First-principles data

Crystal; Space group; System; Method; Result; measured
InAg2SeS2; Cc; biaxial ε∥ = +3%, (001) plane; DFT (r2SCAN); "unit-cell parameter a 7.406 Å; unit-cell parameter b 12.90 Å; cell parameter along the c axis 6.944 Å; ρ 5.117 g/cm3; average distance from each atom to its closest neighbor 2.511 Å; shortest bond length from Ag to its first coordination sphere 2.483 Å"; -
Cr2TaMoC4; Pmm2; +1.5% uniaxial strain along [010]; DFT (r2SCAN); "unit-cell parameter a 2.852 Å; unit-cell parameter b 5.529 Å; cell parameter along the c axis 4.945 Å; ρ 9.136 g/cm3; average distance from each atom to its closest neighbor 2.098 Å; shortest bond length from Ta to its first coordination sphere 2.226 Å"; -
LuSeO3F; P-1; biaxial ε∥ = -1%, (001) plane; DFT (r2SCAN); "unit-cell parameter a 4.248 Å; unit-cell parameter b 6.384 Å; cell parameter along the c axis 6.826 Å; ρ 5.844 g/cm3; average distance from each atom to its closest neighbor 1.848 Å; shortest bond length from O to its first coordination sphere 1.676 Å"; LuSeO3F (P-1): a = 6.449, b = 6.844, c = 4.28 Å (on the paper's own axes)
stannite ZnCu2SiTe4; -; -; hybrid DFT (HSE06); "unit-cell parameter a 5.985 Å; cell parameter along the c axis 11.96 Å; ρ 5.668 g/cm3; average distance from each atom to its closest neighbor 2.566 Å; shortest bond length from Te to its first coordination sphere 2.540 Å; longest Te–X distance (X = first-shell neighbor) 2.684 Å"; a = 5.98, c = 11.78 Å (tetragonal), density = 5.77 g/cm³ (stannite, 300 K, X-ray)
D019 GaFe3; P63/mmc; magnetic configuration: parallel; DFT (PBEsol); "unit-cell parameter a 5.094 Å; cell parameter along the c axis 4.111 Å; ρ 8.529 g/cm3; average distance from each atom to its closest neighbor 2.471 Å"; -
Co3CrSb4; P-3m1; magnetic configuration: parallel; DFT (PBEsol); "unit-cell parameter a 3.883 Å; cell parameter along the c axis 10.40 Å; ρ 8.757 g/cm3; average distance from each atom to its closest neighbor 2.557 Å"; -
Ga2Co4TaMg; P4/mmm; -; DFT (r2SCAN); "unit-cell parameter a 4.161 Å; cell parameter along the c axis 5.778 Å; ρ 9.634 g/cm3; average distance from each atom to its closest neighbor 2.527 Å; shortest bond length from Mg to its first coordination sphere 2.544 Å; longest Mg–X distance (X = first-shell neighbor) 2.544 Å"; -
CaPb4Te2Se3; Cm; -; hybrid DFT (HSE06); "unit-cell parameter a 14.04 Å; unit-cell parameter b 6.306 Å; cell parameter along the c axis 9.915 Å; ρ 7.272 g/cm3; average distance from each atom to its closest neighbor 3.043 Å; β angle of the conventional unit cell 134.9 deg"; -
Y2Co2CIn2; C2/m; at 2.5 GPa; DFT (r2SCAN); "unit-cell parameter a 11.20 Å; unit-cell parameter b 3.879 Å; cell parameter along the c axis 7.342 Å; ρ 7.005 g/cm3; average distance from each atom to its closest neighbor 2.204 Å; shortest bond length from Co to its first coordination sphere 1.753 Å"; -
Sc6S2Se2Te5; C2/m; at 1 GPa; HSE06+D3; "unit-cell parameter a 20.43 Å; unit-cell parameter b 3.939 Å; cell parameter along the c axis 10.17 Å; ρ 4.734 g/cm3; average distance from each atom to its closest neighbor 2.673 Å; shortest bond length from Sc to its first coordination sphere 2.447 Å"; -
FeCo2NiPd; P-1; P-1 order with 80% unlike pairs; DFT (PBEsol); "unit-cell parameter a 4.360 Å; unit-cell parameter b 5.052 Å; cell parameter along the c axis 5.693 Å; ρ 9.804 g/cm3; average distance from each atom to its closest neighbor 2.454 Å"; -
Cu2SnTe3; Imm2; +1% biaxial strain in the (010) plane; DFT (r2SCAN); "unit-cell parameter a 4.406 Å; unit-cell parameter b 12.89 Å; cell parameter along the c axis 6.142 Å; ρ 5.983 g/cm3; average distance from each atom to its closest neighbor 2.620 Å; shortest bond length from Cu to its first coordination sphere 2.584 Å"; "Cu2SnTe3 (Imm2): a = 4.274, b = 12.833 Å (powder XRD, on the paper's own axes); unstrained Cu2SnTe3 (cubic, F-43m): density = 6.29 g/cm³ (X-ray density from lattice parameters)"